Compound; Symmetry; Case; Functional; Remark; Result; experimental value
Pb2Mo (0001); P6_422; 10.1 Å thick film; revPBE; doubtful: it includes the strain energy of another functional's geometry; E_surf -0.24 J/m²; -
TaC; -; film, in (11-20) orientation,, thickness ≈ 8 Å, W substituted for the outermost Ta; PBEsol; -; "average nearest-neighbor distance 2.115 Å; z_max − z_min of the atomic positions 5.657 Å; first-neighbor distance from a substitutional site to the film's host atoms 1.998 Å"; -
Mo2C (010); Pbcn; 9.0 Å thick film; PBEsol; -; density of electronic states g(E) within roughly 0.2 eV on either side of the Fermi level 0.686 states/eV per atom; -
ordered Cd0.5Zn0.5Te (11-20); P3m1; 8.8 Å thick film; PET-OMAD-S (machine-learned potential); -; E_surf 0.22 J/m²; -
PdSnCd2Li4; P4/mmm; -; PBE; -; "density of electronic states g(E) within roughly 0.4 eV on either side of the Fermi level 0.301 states/eV per atom; Li2CdPd–Li2CdSn mixing energy (Fm-3m endmembers as reference) 19.37 meV/atom"; -
anatase-type ZrO2 (001); I4_1/amd; 5.3 Å thick film; PBEsol; -; electron affinity χ 2.37 eV; ZrO2 (phase not stated): electron affinity = 2.4 eV
ordered Si0.5Ge0.5O2 (100); Cmmm; 6.1 Å thick film; optB88-vdW; -; ionization potential 8.33 eV; -
CdZn2SSe2; Cm; (010) surface, 4.1 Å film; PBE; -; electron affinity χ 3.61 eV; -
Li; Fm-3m; (110) surface, 10.7 Å film; PBE; -; WF 2.34 eV; Li (Im-3m): work function = 2.9 eV
CsCl-type OsTi; -; neutral Ti monovacancy (V_Ti), in the osmium-rich limit, using a cell of 32 atoms; PBEsol; -; formation energy 3.63 eV; -
Ni2TiBaSb2 (11-20); R3m; 4.3 Å thick film; PBE; doubtful: it includes the strain energy of another functional's geometry; E_surf 0.82 J/m²; -
MgLi11; P-6m2; neutral Mg antisite on the Li site (Mg_Li) (site 1 of 6), in the lithium-rich limit, using a cell of 48 atoms; PBEsol; -; formation energy -0.08 eV; -